Simulation summary

formula & space group & system & functional & remark & E$_f$ [eV atom⁻¹] & measured \\
\hline
PdAl$_2$Sn$_2$ & P$\bar{3}$m1 & - & GGA-PBE & doubtful: it includes the strain energy of another functional's geometry & -0.12 & - \\
Pt$_3$PdGeSi$_3$ & Pm & - & r2SCAN meta-GGA & doubtful: it includes the strain energy of another functional's geometry & -0.59 & - \\
ordered Ge$_{0.25}$Si$_{0.75}$O$_2$ & C2 & - & MACE-MPA-0+D3(BJ) (machine-learned potential) & - & -2.69 & - \\
Ba$_3$Hf$_2$TiO$_9$ & P$\bar{3}$m1 & - & MACE-MPA-0 (machine-learned potential) & - & -3.42 & - \\
perovskite NaSbO$_3$ & - & Pnma starting geometry & vdW-DF2 & doubtful: it includes the strain energy of another functional's geometry & -1.39 & - \\
ScBAlN$_3$ & P3m1 & - & GGA-PBEsol & - & -0.74 & - \\
Al$_3$As$_3$N$_8$ & Pm & - & PET-OMat-S (machine-learned potential) & - & -0.16 & - \\
Co$_3$Au$_3$InSn & Pmm2 & - & GGA-PBEsol & - & 0.28 & - \\
ordered Hf$_{0.5}$Ti$_{0.5}$O$_2$ & I$\bar{4}$m2 & - & GGA-PBE & - & -3.22 & HfTiO4 (orthorhombic alpha-PbO2 type, disordered, Pbcn): formation enthalpy -2034 kJ/mol (powder, 298 K, oxide-melt solution calorimetry with tabulated oxide enthalpies) \\
AlTiTaO$_6$ & P4$_2$nm & - & LAK & doubtful: it includes the strain energy of another functional's geometry & -3.32 & - \\
rock-salt LaN & Fm-3m & - & vdW-DF-cx & doubtful: it includes the strain energy of another functional's geometry & -1.50 & formation enthalpy -303 kJ/mol (298 K) \\
ordered SnSe$_{0.4}$Te$_{0.6}$ & R$\bar{3}$m & - & PET-OMat-S (machine-learned potential) & - & -0.35 & - \\
SnGe & F-43m & - & GGA-PBEsol & - & 0.03 & - \\
B2 CoGa & - & - & GGA-PBE & - & -0.25 & formation enthalpy -71 kJ/mol (B2) \\
ordered MgSn$_{0.5}$Si$_{0.5}$N$_2$ & I$\bar{4}$ & - & GGA-PBEsol & - & -0.85 & - \\
In3GaAs4 & P-43m & - & GGA-PBE & - & -0.26 & - \\
Nb$_2$CN & P3m1 & - & GGA-PBEsol & - & -0.41 & - \\
ordered AlP$_{0.5}$Sb$_{0.5}$ & P4/mmm & - & SevenNet-0 (machine-learned potential) & - & -0.07 & - \\
Sn$_2$CGe & Pmm2 & - & DFT-LDA & - & 0.68 & - \\
Mg3Cd4O7 & R3m & - & GGA-PBE & - & -1.65 & - \\
WSSe & - & two-dimensional crystal & PET-OMat-S (machine-learned potential) & - & -0.69 & - \\
ZnSiN$_2$ & P$\bar{6}$m2 & - & PET-MAD-S 1.6 (machine-learned potential) & doubtful: it includes the strain energy of another functional's geometry & 0.33 & - \\
Ti3WSi4 & Pmmm & - & GGA-PBE & - & -0.38 & - \\
AgInSi & I4mm & - & PW91 & - & 0.31 & - \\
In$_2$Y$_3$Al$_3$N$_8$ & Cm & - & GGA-PBEsol & doubtful: it includes the strain energy of another functional's geometry & -1.00 & - \\
SbNbTe$_4$ & P$\bar{6}$m2 & - & DFT-LDA & doubtful: it includes the strain energy of another functional's geometry & -0.15 & - \\
PbRuO$_3$Te & Amm2 & - & SevenNet-l3i5 (machine-learned potential) & - & -0.60 & - \\
Ta2Nb3TiC6 & Pm & - & r2SCAN meta-GGA & - & -0.79 & - \\
TaRuN$_2$ & P$\bar{6}$ & - & DFT-LDA & doubtful: it includes the strain energy of another functional's geometry & -0.64 & - \\
YTaO$_4$ & P2$_1$ & - & SevenNet-0+D3(BJ) (machine-learned potential) & - & -3.27 & YTaO4 (M' monoclinic, P2/c): formation enthalpy -2067 kJ/mol (powder, 298 K, oxide melt solution calorimetry with literature oxide enthalpies) \\
Pb$_4$C$_3$Ge & P$\bar{4}$m2 & - & GGA-PBE & doubtful: it includes the strain energy of another functional's geometry & 1.20 & - \\
FeCoNiPb & F$\bar{4}$3m & - & PET-OMat-S (machine-learned potential) & - & 0.34 & - \\